DFT results

vdW-DF-C09 gives InAlO3 (space group Pm-3m) (remark: doubtful: it includes the strain energy of another functional's geometry) an energy of formation of -2.1 eV/atom.

DFT (PBEsol) gives rutile (titania) (+1.2% isotropic strain within the (001) plane) a theoretical smallest direct gap of 1.855 eV. Measurements on unstrained TiO2 (rutile, P42/mnm) find a smallest direct gap of 3.2 eV.

r2SCAN meta-GGA predicts that tetragonal Ge2LaPd2 (space group No. 139) has a volume of 19 Å³/atom.

PBE+D3(BJ) predicts that indium(III) nitride (InN) has a volume of 16 Å³/atom. In experiments on it, the volume is 15.39 Å³/atom (diffraction).

PET-OMAD-S+D3(BJ) (machine-learned potential) predicts that monoclinic Cl6Mg2Zn (space group No. 12) has a lowest optical phonon at the zone centre (negative if imaginary) of 68.06 cm⁻¹.

MACE-MPA-0 (machine-learned potential) gives orthorhombic AlGa3La2Ni2 (space group No. 38) (+1.5% isotropic strain within the (010) plane) an energy relative to the unstrained cell of 4.323 meV/atom and a mean in-plane stress, positive in tension of 2.226 GPa.

r2SCAN+rVV10 gives monoclinic F2Ge2O (space group No. 12) a theoretical smallest direct gap of 3.630 eV.

PBE+U predicts that LiCo2VO6 (space group C2/m) has a largest spin moment on one atom of 0.000 μB.

MACE-MPA-0 (machine-learned potential) gives monoclinic CdO5Zn4 (space group No. 8) (+1.6% biaxial strain in (001), no Poisson relaxation) an energy relative to the unstrained cell of 5.255 meV/atom and a mean in-plane stress, positive in tension of 3.862 GPa.

PET-OMAD-S (machine-learned potential) predicts that tetragonal AsCu6P (space group No. 123) has an energy of formation of 0.0 eV/atom.

rSCAN gives rhombohedral NbW (space group No. 166) a density of states within about 0.2 eV of the Fermi level of 1.030 states/eV per atom.

GW (G0W0@PBE) predicts that lithium fluoride (LiF) (at 10 GPa) has a theoretical band gap of 14.9 eV. Measurements on LiF (Fm-3m) at ambient pressure find a band gap of 13.7 eV (single crystal, direct).

SevenNet-0 (machine-learned potential) gives cubic BaCaHf2O6 (space group No. 225) a shear modulus (Hill average) of 97.27 GPa, a Young's modulus (Hill average) of 244.0 GPa, an elastic constant C11 of 326.4 GPa, an elastic constant C12 of 85.25 GPa, an elastic constant C44 of 84.21 GPa and a Poisson's ratio (Hill average) of 0.255.

SevenNet-0 (machine-learned potential) predicts that ScAu2FeO4 (space group C2/m) (+0.5% biaxial strain in the (001) plane) has a volume of 14 Å³/atom.

DFT-LDA predicts that rhombohedral magnesium germanium nitride (MgGeN2) (space group No. 160) has an energy of formation of -0.7 eV/atom.

r2SCAN+D3(BJ) gives tetragonal copper gallium oxide (CuGaO2) (space group No. 107) (at 8 GPa) a lattice constant a of 3.850 Å, a lattice constant c of 6.132 Å, a density of 6.038 g/cm³, a mean distance to the nearest neighbour of 1.950 Å, a shortest distance from Cu to its first shell of neighbours of 1.941 Å and a longest distance from Cu to its first shell of neighbours of 1.941 Å. In the lab, CuGaO2 (R-3m) at ambient pressure shows a density of 6.034 g/cm³ (X-ray).